titanium manganese germanide TiMn2Ge2 [I4/mmm, no. 139], transition: Curie by PBE linear response, mean field → linear-response mean-field estimate of the Curie point 522 K
CaNi2Si [Pmma] by DFT (PBEsol) → theoretical density 4.57 g/cm^3, density of states at the Fermi level 0.89 per eV per atom
potassium iron telluride KFeTe2 [C2/c, no. 15] by hybrid DFT (HSE06) → calculated minimum direct band gap 1.51 eV
rhenium osmium carbide Re2OsC [P-6m2, no. 187] by DFT (r2SCAN) → G-modulus 271.3 GPa, tensile modulus 671 GPa
HfTeSe [C2/m, no. 12] by r2SCAN+rVV10 → V/N 28.3 Å^3/atom
intermetallic KAu2Ga2 [Pmmn, no. 59] by DFT (r2SCAN) → net magnetization 0.00 μB per atom
potassium zinc phosphide KZnP [P63/mmc, no. 194] by DFT (r2SCAN) → V/N 24.1 Å^3/atom [lab value: volume = 24.48 Å³/atom (diffraction)]
lithium metatitanate (Li2TiO3) [Imm2, no. 44] by GW (G₀W₀@r2SCAN) → calculated E_gap 4.79 eV
lithium copper iron oxide Li7CuFe2O10 [C2/m, no. 12] by r2SCAN+U → V/N 8.3 Å^3/atom
silver trifluoride (AgF3) [R-3c, no. 167] by DFT (r2SCAN) → calculated E_gap 0.56 eV
ordered Ge0.5Si0.5O2 [I-4, no. 82] by DFT (PBE) → ΔEf -2.17 eV atom⁻¹
sodium copper nickel oxide Na2CuNiO4 [C2/m, no. 12], double counting: following, kelvin: 600 by PBEsol+DMFT at 600 K → proportion of states on the magnetic ions at that gap's poorer edge 6 %
half-Heusler SnPtZr by DFT (PBE) → ΔEf -1.02 eV atom⁻¹
Cr2OSe2 [I4/mmm, no. 139] by r2SCAN+rVV10 → energy of the lowest non-ferromagnetic order relative to the ferromagnetic state -265 meV per magnetic atom
W2Si2CN4 [P63/mmc, no. 194] by DFT (PBE) → calculated E_gap 0.00 eV
lithium metagermanate (Li2GeO3) [Cmc21, no. 36], compare: structure by RPBE against the same structure → RPBE energy relative to the lower-energy structure reported for its trial -61 meV atom⁻¹
calcium rhodium boride CaRh3B2 [P6/mmm, no. 191] by PBEsol, Reuss's bound at 300 K → Reuss lower bound on the bulk modulus at room temperature from GGA-PBEsol 201 GPa
intermetallic CoBe5 [P-3m1, no. 164] by DFT (r2SCAN) → G-modulus 136 GPa, tensile modulus 310 GPa
potassium vanadium oxide KVO2 [P41212, no. 92] by DFT (r2SCAN) → theoretical density 3.15 g/cm^3, cohesive energy per atom 5.02 eV atom⁻¹, density of states at the Fermi level 0.03 per eV per atom
Tl3Mn2As2F13 [C2/m] by r2SCAN+U → highest magnetic moment on any atom 4.20 μ_B, net magnetization 0.00 T, energy of the lowest non-ferromagnetic order relative to the ferromagnetic state -18 meV per magnetic atom
Lu2Pd2In [P4/mbm] by DFT (r2SCAN) → V/N 20.8 Å^3/atom
intermetallic LaAuSn [P-6m2, no. 187] by DFT (r2SCAN) → theoretical density 9.42 g/cm^3, energy above the convex hull of competing phases 49 meV atom⁻¹, cohesive energy per atom 4.45 eV atom⁻¹, density of states at the Fermi level 0.71 per eV per atom
lithium magnesium titanium oxide Li2MgTiO4 [Pmn21, no. 31] by DFT (r2SCAN) → V/N 11.1 Å^3/atom
RaBaFe2O5 [C2] by r2SCAN+rVV10 → max. AM spin splitting 0.21 eV, average altermagnetic spin splitting 0.058 eV, energy by which the lowest altermagnetic ordering is favored over its best non-AM competitor 2.6 meV per magnetic atom
DyAlB2O6 [C2, no. 5] by hybrid DFT (HSE06) (remark: 4f levels left out) → calculated minimum direct band gap 7.46 eV
potassium lithium telluride KLiTe [P4/nmm, no. 129] by HSEsol → calculated E_gap 3.30 eV
gadolinium vanadium tungsten oxide GdVWO6 [P21, no. 4] by DFT (r2SCAN) → net magnetization 0.00 μB per atom
cesium bismuth chloride CsBiCl6 [Fm-3m, no. 225] by hybrid DFT (HSE06) → calculated minimum direct band gap 2.09 eV
hafnium gallium telluride Hf5GaTe2 [I4/mcm, no. 140] by DFT (PBE) → net magnetization 0.00 μB per atom
lithium iron arsenide LiFe2As2 [P21, no. 4] by DFT (r2SCAN) → V/N 18.5 Å^3/atom
LiAlS2 [I-42d] by DFT (r2SCAN) → net magnetization 0.00 μB per atom
intermetallic Ho2Ni2Al [Immm, no. 71] by DFT (r2SCAN) → theoretical density 8.66 g/cm^3, energy above the convex hull of competing phases -10 meV atom⁻¹, density of states at the Fermi level 0.55 per eV per atom